Calculated properties

rhombohedral Al<sub>2</sub>GaIn<sub>4</sub>P<sub>7</sub> (space group R3m), pressurized to 2 GPa by GGA-PBEsol -> volume per atom 23 Å³/atom
tetragonal Ag<sub>5</sub>FBr<sub>4</sub> (space group I4/mmm), pressurized to 1.5 GPa by GGA-PBEsol -> volume per atom 22 Å³/atom
tetragonal BaFe2As2 (space group I4/mmm), +1.6% uniaxial strain along [001] by GGA-PBEsol -> volume per atom 19 Å³/atom; vs lab value: unstrained BaFe2As2 (I4/mmm): volume 20.43 Å³/atom (293 K, diffraction)
orthorhombic ZrSiCSn (space group Pmm2) by GGA-PBEsol -> volume per atom 18 Å³/atom
orthorhombic NbTiSi<sub>2</sub> (space group Immm) by r²SCAN -> volume per atom 15 Å³/atom
tetragonal GeSi<sub>5</sub>N<sub>8</sub> (space group I-4), +0.8% (001) biaxial strain by GFN1-xTB (tight binding) -> volume per atom 11 Å³/atom
rhombohedral HgPbS<sub>2</sub> (space group R3m), pressurized to 6 GPa by DFT-LDA -> volume per atom 21 Å³/atom
Zr3Sn3N8 (space group P-6) by GGA-PBEsol (remark: doubtful) -> volume per atom 17 Å³/atom
monoclinic TiZr<sub>2</sub>HfSi<sub>4</sub> (space group Pm), +2% (001) biaxial strain by GGA-PBE -> volume per atom 17 Å³/atom
NiAuIn2 (space group P2/m) by GGA-PBE -> volume per atom 20 Å³/atom
trigonal InH<sub>3</sub> (space group P-3m1), pressurized to 12 GPa by MACE-MPA-0 (machine-learned potential) -> volume per atom 9 Å³/atom
3C-SiC, uniaxial strain ε = +3% along [110] by vdW-DF-cx -> volume per atom 11 Å³/atom; vs lab value: unstrained SiC (F-43m): volume 10.35 Å³/atom (diffraction)
face-centered cubic Cu by DFT-LDA -> volume per atom 11 Å³/atom; vs lab value: volume 11.79 Å³/atom (293 K, diffraction)
orthorhombic MnV<sub>3</sub> (space group Cmmm), uniaxial strain ε = -1.2% along [001] by PBE+rVV10L -> volume per atom 12 Å³/atom
MnFePtPd9 (space group P3m1) by GGA-PBE -> volume per atom 15 Å³/atom
monoclinic Ge<sub>2</sub>Si<sub>3</sub> (space group Cm), -3% (010) biaxial strain by GFN1-xTB (tight binding) -> volume per atom 22 Å³/atom
TiTaO4 (space group Pmn21) by PET-OMat-S (machine-learned potential) -> volume per atom 11 Å³/atom
CdZn3S2Se2 (space group P3m1) by GGA-PBE -> volume per atom 23 Å³/atom
orthorhombic Sn<sub>4</sub>NiAu<sub>3</sub> (space group Pmma) by GGA-PBEsol -> volume per atom 21 Å³/atom
orthorhombic CdSb (space group Pbca), -0.75% (001) biaxial strain by DFT-LDA -> volume per atom 27 Å³/atom; vs lab value: unstrained CdSb (Pbca): volume 28.46 Å³/atom (diffraction)
trigonal Te (space group P3121) by PBE+D3(BJ) -> volume per atom 32 Å³/atom; vs lab value: volume 33.77 Å³/atom (diffraction)
L11 CuNi, pressurized to 2 GPa by GGA-PBEsol -> volume per atom 11 Å³/atom
Pt2Ni2GeSi3 (space group Pm) by revPBE -> volume per atom 15 Å³/atom
monoclinic BiSbTe<sub>3</sub> (space group Cm) by PET-OMat-S+D3(BJ) (machine-learned potential) -> volume per atom 33 Å³/atom
hexagonal GaInSe<sub>3</sub> (space group P6<sub>3</sub>/mmc) by GGA-PBE -> volume per atom 26 Å³/atom
tetragonal Ru<sub>3</sub>Sr<sub>2</sub>BaO<sub>9</sub> (space group P4/mmm), +0.5% (100) biaxial strain by MACE-MPA-0 (machine-learned potential) -> volume per atom 13 Å³/atom
trigonal SnO<sub>2</sub> (space group P3<sub>2</sub>21) by DFT-LDA -> volume per atom 15 Å³/atom; vs lab value: SnO2 (P42/mnm): volume 11.97 Å³/atom (diffraction)
tetragonal Zr<sub>3</sub>HfO<sub>8</sub> (space group I-42m) by MACE-MPA-0 (machine-learned potential) -> volume per atom 12 Å³/atom
B2 AlRh (space group Pm-3m), pressurized to 10 GPa by GGA-PBE -> volume per atom 13 Å³/atom
Th2S3-type Ti<sub>2</sub>O<sub>3</sub> by MACE-MPA-0 (machine-learned potential) -> volume per atom 9 Å³/atom; vs lab value: Ti2O3 (R-3c): volume 10.53 Å³/atom (diffraction)
In2PI (space group P-6m2), at 1 GPa by DFT-LDA -> volume per atom 33 Å³/atom
monoclinic SnMnBiO<sub>5</sub> (space group C2/m) by PBE+U -> volume per atom 15 Å³/atom